First-principles data

* ilmenite-type CaSnO₃, uniaxial [112̄0] strain of -3%: PBEsol (remark: without LO-TO splitting) highest-frequency Γ mode without LO–TO splitting 610 cm-1
* ScGaN₂ (P3m1), uniaxial [11̄00] strain of -4.5%: r²SCAN (remark: without LO-TO splitting) highest-frequency Γ mode without LO–TO splitting 648 cm-1
* AgLaPtAu (R3m): PBEsol (remark: without LO-TO splitting) highest-frequency Γ mode without LO–TO splitting 175 cm-1
* Ga3Al2NSb4 (R3m): r²SCAN (remark: without LO-TO splitting) highest-frequency Γ mode without LO–TO splitting 592 cm-1
* KBaSc₂O₆ (P4/mmm): MACE-MPA-0 (machine-learned potential) (remark: without LO-TO splitting) highest-frequency Γ mode without LO–TO splitting 533 cm-1
* wolframite-type InVO₄ (P2/c): PBEsol (remark: without LO-TO splitting) highest-frequency Γ mode without LO–TO splitting 805 cm-1 [experiment: InVO4 (Cmcm): highest zone-centre phonon = 918 cm⁻¹ (Raman)]
* AlSe (Pnnm): PBEsol (remark: without LO-TO splitting) highest-frequency Γ mode without LO–TO splitting 431 cm-1
* ZnInAlS₄ (I4̄), (100) in-plane biaxial strain of -3%: r²SCAN (remark: without LO-TO splitting) highest-frequency Γ mode without LO–TO splitting 463 cm-1